{"formula": "Sc1 Ti3", "sg": "P6₃/mmc", "case": "neutral Sc vacancy, 24-atom cell, Ti-rich growth conditions", "xc": "r2SCAN meta-GGA", "defect formation energy [eV]": 3.3}
{"formula": "Se2 Si1", "sg": "P2₁/c", "xc": "DFT-LDA", "remark": "doubtful: it includes the strain energy of another functional's geometry", "formation enthalpy [eV atom⁻¹]": -0.4, "observed": "Se2 Si1 (Ibam): formation enthalpy = -180 kJ/mol (298 K, thermochemical tables)"}